- WRhPtNi in I-4m2, (100) surface, 9.5 Å film: r2SCAN-L (remark: doubtful: it includes the strain energy of another functional's geometry) surface formation energy 2.69 J m-2
- FGT in No. 194: r2SCAN+D3(BJ) near-Fermi-level density of states (DOS, window half-width ≈ 0.4 eV) 0.498 states/eV per atom, spin polarization near E_F -3.13 %, highest spin moment of any atom 2.822 μB; vs experiment: ordered moment 1.625 μB (for Fe, saturation moment per Fe at 0 K)
- nickel zinc oxide Ni4ZnO5, slab model of the (001) surface, about 7 Å thick ({110} on the underlying cubic axes): TM (remark: not the ground state) total magnetic moment per atom 0.68 μ_B/atom
- scandium zinc chromium oxide ScZnCrO4 in No. 74: vdW-DF-C09 highest spin moment of any atom 2.680 μB
- HfNbN2 in Pbcm, (110) surface, 8.0 Å film: HISS+SOC calculated energy band gap 0.00 eV
- La3Pd6Zn2Al intermetallic in No. 164, (10-10) slab, 9.8 Å film: DFT-HSE06 calculated energy band gap 0.00 eV
- V3Mo2 intermetallic in No. 166, (11-20) slab, 4.2 Å film: DFT (LDA) (remark: doubtful: it includes the strain energy of another functional's geometry) surface formation energy 3.18 J m-2
- FeNiSe4 in C2/m: DFT-r2SCAN near-Fermi-level density of states (DOS, window half-width ≈ 0.2 eV) 0.520 states/eV per atom, spin polarization near E_F -51.77 %, highest spin moment of any atom 1.927 μB
- CaZn2Al2 intermetallic in No. 139, neutral vacancy on the Ca sublattice (V(Ca)), 25-atom cell, from the pure elements: DFT-r2SCAN defect formation energy 3.40 eV
- calcium vanadium oxide Ca6VO8 in No. 139, neutral Ca self-interstitial (Ca(i)), 30-atom cell: optB88-vdW+SOC total magnetization of the cell 3.998 μB, highest spin moment of any atom 1.841 μB, maximum on-site orbital magnetic moment (absolute value) 0.127 μB
- At4 Mg1 Sn1, neutral vacancy on the Sn sublattice (V(Sn)) in a sheet, 36-atom cell: rMS-RPBEl work function Φ 5.35 eV
- Al2 As2 In3 N3 in No. 8, neutral interstitial F (F(i)), 30-atom cell: OFR2 near-Fermi-level density of states (DOS, window half-width ≈ 0.4 eV) 0.078 states/eV per atom